In the lab, unstrained Ti2Ga (P63/mmc) shows a volume of 16.15 Å³/atom (diffraction). With DFT (LDA), we obtain for Ti2Ga in P63/mmc (-3% biaxial strain parallel to (0001)) an average volume per atom of 14.4 Å³ per atom.
When CdSe (P63mc) is measured, the volume is 28.05 Å³/atom (diffraction). With DFT (r2SCAN), we obtain for wurtzite CdSe in P63mc an average volume per atom of 28.9 Å³ per atom.
Experimentally, unstrained CdS (F-43m) has a volume of 24.81 Å³/atom (diffraction). With PET-OMat-S+D3(BJ) (machine-learned potential), we obtain for zinc-blende CdS in F-43m (+2.4% uniaxial strain along [111]) an average volume per atom of 25.4 Å³ per atom.
When SiC (F-43m) at ambient pressure is measured, the volume is 10.35 Å³/atom (diffraction). With SCAN, we obtain for 3C-carborundum (at a pressure of 10 GPa) an average volume per atom of 9.9 Å³ per atom.